Calculated properties

formula; space group; system; functional; remark; result; measured
zincblende MgTe; -; at a pressure of 4.5 GPa; HSE06; -; V/N 31 Å³ per atom; MgTe (P63mc) at ambient pressure: volume = 32.42 Å³/atom (diffraction)
Mg2Sc2Pd3Pt9; I4/mmm, No. 139; -; HISS; -; calculated VBM–CBM gap 0.0 eV; -
ScRh2CuB; P4/mmm, No. 123; -; mBEEF; doubtful: it includes the strain energy of another functional's geometry; E_form -0.6 eV/atom; -
NbIr2Al5; I4/mmm, No. 139; -; LDA; doubtful: it includes the strain energy of another functional's geometry; E_form -0.7 eV/atom; -
MgSc2Ir; P4/mmm, No. 123; biaxial ε_∥ = +1%, (110) plane; r²SCAN; -; calculated VBM–CBM gap 0.0 eV; -
CaCuPH; P63mc, No. 186; -; r²SCAN; -; "density ρ 3.604 g/cm3; mean distance to the closest neighbouring atom 1.977 angstrom; a-axis length 3.834 angstrom; lattice constant c 9.818 angstrom; avg. 1NN shell distance (Cu site) 1.637 angstrom"; -
Cu2SiSe3; Cc, No. 9; -; PBEsol; -; E_form -0.3 eV/atom; -
Cd3Zn3SeTe5; P2/m, No. 10; at a pressure of 6 GPa; PBEsol; -; near-Fermi-level density of states (DOS, window half-width ≈ 0.4 eV) 0.358 states/eV per atom; -
C10H8Br2F2N2Pd; P-1, No. 2; -; HSE06; doubtful; electron effective mass 1.88 m0; -
La3LuCo4Sn2; Amm2, No. 38; -; BEEF-vdW; doubtful; V/N 22 Å³ per atom; -
B2SbAs; Cm, No. 8; +2% [100] uniaxial strain; GW (G₀W₀@r²SCAN); -; calculated VBM–CBM gap 1.2 eV; -
hexagonal GeO2; -; +0.75% [1-100] uniaxial strain; r²SCAN; doubtful; hole effective mass (harmonic mean over directions) 5.495 m0; -